Computed values

Within HSE06, an Au(Ge) center in Ag₂GeSiTe₄ (Fmm2, orthorhombic) (substituted fraction x = 1/4) is found to have a calculated max. energy gap near EF of 0.389 eV and a calculated energy separation between the highest filled and lowest empty states of 0.000 eV.
PbSi₂C₃ (P3m1, trigonal) was studied in HSE06, where its calculated max. energy gap near EF equals 0.765 eV and its calculated energy separation between the highest filled and lowest empty states equals 0.765 eV.
Within r2SCAN, Ge substituting for Ta (site 2 of 2) in Bi4Ta2O11 (P-1) (1 in 4) is found to have a calculated max. energy gap near EF of 2.618 eV and a calculated energy separation between the highest filled and lowest empty states of 0.255 eV.
Sn substituting for Bi in KBiO2 (C2/c) (1 in 8) was studied in PBE0, where its calculated max. energy gap near EF equals 2.294 eV, its calculated energy separation between the highest filled and lowest empty states equals 2.294 eV, its M_tot per cell equals 1 μB and its maximum site-projected spin moment equals 0.126 μB.
A neutral I(Br) center in Sr₂H₂BrI (P4mm, tetragonal) (24-atom supercell) was studied in HSE06, where its calculated max. energy gap near EF equals 4.312 eV and its calculated energy separation between the highest filled and lowest empty states equals 4.312 eV.
Within HSE06, a Li(K) center in KV₃O₈ (P2₁/m, monoclinic) (substituted fraction x = 1/4) is found to have a calculated max. energy gap near EF of 3.517 eV and a calculated energy separation between the highest filled and lowest empty states of 3.517 eV. In the lab, undoped KV3O8 (P21/m) shows a band gap of 1.91 eV (powder, diffuse reflectance).
Within MS0, an Au(Li) center in layered LiNbO₂ (substituted fraction x = 1/8) is found to have a calculated max. energy gap near EF of 0.884 eV and a calculated energy separation between the highest filled and lowest empty states of 0.884 eV.
Within r2SCAN+D3(BJ), a Sn(Sb) center in Ga₃PAsSb (P2₁, monoclinic) (substituted fraction x = 1/8) is found to have a calculated max. energy gap near EF of 0.469 eV and a calculated energy separation between the highest filled and lowest empty states of 0.000 eV.
A neutral Sb vacancy (site 1 of 2) in Al6PAs3Sb2 (Pm) (24-atom cell) was studied in TASK, where its calculated max. energy gap near EF equals 0.306 eV and its calculated energy separation between the highest filled and lowest empty states equals 0.000 eV.
A neutral Liᵢ center in Ca₄Bi₆O₁₃ (Amm2, orthorhombic) (46-atom supercell) was studied in HSE06, where its calculated max. energy gap near EF equals 2.537 eV and its calculated energy separation between the highest filled and lowest empty states equals 0.000 eV. Measurements on undoped Ca4Bi6O13 (Amm2) find a band gap of 2.82 eV (powder, diffuse reflectance).
BeZn₂STe₂ (P6₃mc, hexagonal) was studied in PBEsol, where its calculated max. energy gap near EF equals 0.506 eV and its calculated energy separation between the highest filled and lowest empty states equals 0.506 eV.
A Cl(Te) center (site 4 of 4) in MgCd₂SeTe₂ (P3m1, trigonal) (substituted fraction x = 1/12) was studied in HSE06, where its calculated max. energy gap near EF equals 1.055 eV and its calculated energy separation between the highest filled and lowest empty states equals 0.000 eV.
A P(Se) center in Cd₃Zn₃S₄Se₂ (P-4m2, tetragonal) (substituted fraction x = 1/4) was studied in PBEsol (remark: doubtful), where its calculated max. energy gap near EF equals 0.858 eV.
Within HSE06, In₅Ga₂N₇ (I-4m2, tetragonal) is found to have a calculated max. energy gap near EF of 0.922 eV and a calculated energy separation between the highest filled and lowest empty states of 0.922 eV.
Within HSE06, PbBAsO₅ (P3₁, trigonal) is found to have a calculated max. energy gap near EF of 5.204 eV and a calculated energy separation between the highest filled and lowest empty states of 5.204 eV.
Within LDA, a F(Cl) center in Zr₂Br₃Cl₃ (P-62m, hexagonal) (substituted fraction x = 1/9) is found to have a calculated max. energy gap near EF of 1.573 eV and a calculated energy separation between the highest filled and lowest empty states of 0.053 eV.
Within r2SCAN+rVV10, Rb₂As₃ (Fmmm, orthorhombic) is found to have a calculated max. energy gap near EF of 0.620 eV and a calculated energy separation between the highest filled and lowest empty states of 0.620 eV.
Within HSE03, SbAuF6 (P-1) is found to have a calculated max. energy gap near EF of 2.894 eV and a calculated energy separation between the highest filled and lowest empty states of 2.894 eV.
Hg₂ZnSeTe₂ (P3m1, trigonal) was studied in HISS, where its calculated max. energy gap near EF equals 0.405 eV and its calculated energy separation between the highest filled and lowest empty states equals 0.405 eV.
Within HSE06, a Ta(In) center in zinc-blende InSb (substituted fraction x = 1/16) (remark: doubtful: a hybrid seldom loses a moment, so this one has probably kept a false state from its start) is found to have a calculated max. energy gap near EF of 0.457 eV, a M_tot per cell of 0.000 μB and a maximum site-projected spin moment of 0.000 μB. Experimentally, undoped InSb (zincblende, F-43m) has a band gap of 0.18 eV (298 K).
Within HSE06, a neutral Cuᵢ center in Ga₆AlPAs₆ (R3m, rhombohedral) (42-atom supercell) is found to have a calculated max. energy gap near EF of 1.156 eV and a calculated energy separation between the highest filled and lowest empty states of 0.000 eV.
Within r2SCAN, a neutral V(Pt) center in Ti₂Pt₂InSb (I-42d, tetragonal) (24-atom supercell) is found to have a calculated max. energy gap near EF of 0.416 eV and a calculated energy separation between the highest filled and lowest empty states of 0.416 eV.
Within HSE06, an Al(Sb) center (site 2 of 2) in hexagonal GeSb₄Te₇ (substituted fraction x = 1/16) is found to have a calculated max. energy gap near EF of 0.680 eV and a calculated energy separation between the highest filled and lowest empty states of 0.680 eV. Experimentally, GeSb4Te7 (amorphous) has an optical gap of 0.5 eV (film, optical transmission).
A Br(Te) center (site 3 of 3) in Mg₄Zn₄S₅Te₃ (P3m1, trigonal) (substituted fraction x = 1/9) was studied in r2SCAN+D4, where its calculated max. energy gap near EF equals 0.631 eV and its calculated energy separation between the highest filled and lowest empty states equals 0.000 eV.
Within DD-r2SCANH, a Bi(Sn) center in CaSnO₃ (Pnma, orthorhombic) (substituted fraction x = 1/8) is found to have a calculated max. energy gap near EF of 2.143 eV, a calculated energy separation between the highest filled and lowest empty states of 1.743 eV, a M_tot per cell of 1 μB and a maximum site-projected spin moment of 0.182 μB. As measured, undoped CaSnO3 (Pnma) has a band gap of 4.4 eV (powder, diffuse reflectance).
Within HSE06, a Ge(Al) center in Li₅AlS₄ (P2₁/m, monoclinic) (substituted fraction x = 1/4) is found to have a calculated max. energy gap near EF of 2.128 eV, a calculated energy separation between the highest filled and lowest empty states of 0.813 eV, a M_tot per cell of 1 μB and a maximum site-projected spin moment of 0.199 μB.
rock-salt KCl was studied in r2SCAN, where its calculated max. energy gap near EF equals 5.834 eV and its calculated energy separation between the highest filled and lowest empty states equals 5.834 eV. As measured, it has a band gap of 8.7 eV.
Sr substituting for Mg in CaMgRuH6 (F-43m) (1 in 8) was studied in HSE06, where its calculated max. energy gap near EF equals 4.098 eV and its calculated energy separation between the highest filled and lowest empty states equals 4.098 eV.
Within PBEsol, a neutral V(Br) center (site 2 of 2) in NaLi₂BiBr₆ (R3, rhombohedral) (40-atom supercell) is found to have a calculated max. energy gap near EF of 1.839 eV and a calculated energy separation between the highest filled and lowest empty states of 0.748 eV.
A neutral V(K) center in KPbIrH₆ (P3m1, trigonal) (72-atom supercell) was studied in B1WC, where its calculated max. energy gap near EF equals 0.939 eV, its calculated energy separation between the highest filled and lowest empty states equals 0.910 eV, its M_tot per cell equals 1 μB and its maximum site-projected spin moment equals 0.141 μB.
An As(In) center in chalcopyrite CuInTe₂ (substituted fraction x = 1/8) was studied in r2SCAN0 (remark: doubtful: the step to a band edge, which was taken from another method's bands, may not hold here), where its calculated max. energy gap near EF equals 1.780 eV and its calculated energy separation between the highest filled and lowest empty states equals 1.780 eV. As measured, undoped CuInTe2 (I-42d) has a band gap of 0.95 eV.
Within r2SCAN+rVV10, Pb substituting for Ge in half-Heusler TiPtGe (F-43m) (1 in 8) is found to have a calculated max. energy gap near EF of 1.056 eV and a calculated energy separation between the highest filled and lowest empty states of 1.056 eV.